Computed values

Calculations on MgCd3Hg2S6 (P3m1) with N12 yield a computed minimum direct band gap of 0.723 eV.
As measured, LiNi2P2 (I4/mmm) has a volume of 13.04 Å³/atom (diffraction). Calculations on LiNi2P2 (No. 139) with PET-OMAD-S (machine-learned potential) yield a V/N of 12.6 Å^3/atom.
Calculations on Cd3MgS2Se2 (No. 160) (-2% equibiaxial strain in (0001)) with hybrid DFT (HSE06) yield a lattice parameter along the a axis of 3.821 Å, a c of 38.85 Å, a ρ_calc of 5.918 g/cc, a nearest-neighbor distance averaged over all atoms of 2.713 Å, a smallest first-neighbour distance of sulfur of 2.631 Å and a longest center-to-vertex distance in the S coordination polyhedron of 2.735 Å.
Calculations on Au2V3 (No. 139) with r²SCAN+SOC yield a V/N of 14.8 Å^3/atom.
With vdW-DF, we obtain for hcp Ti (biaxially strained by +2.4% in the (10-10) plane, cell otherwise fixed) a density of states within about 0.2 eV of the Fermi energy of 1.268 states/eV per atom, a ⟨vF⟩ of 2.504 10⁵ m/s, an E(ε) − E(0) of 15.27 meV atom⁻¹ and a ⟨σ∥⟩ (tension positive) of 5.421 GPa.
Experimentally, O6V2Zn (C2/m) has a highest zone-centre phonon of 914 cm⁻¹ (powder, Raman). With DFT (PBEsol), we obtain for O6V2Zn (No. 5) (remark: without LO-TO splitting) a highest phonon wavenumber at q = 0 (without LO–TO splitting) of 985 cm-1.
With HSE12, we obtain for CGe7 (No. 38) (-0.8% equibiaxial strain in (001)) an E(ε) − E(0) of 1.299 meV atom⁻¹ and a ⟨σ∥⟩ (tension positive) of -1.355 GPa.
Calculations on AlNaO6Pb2 (No. 146) with MS-PBEl yield a V/N of 12.6 Å^3/atom.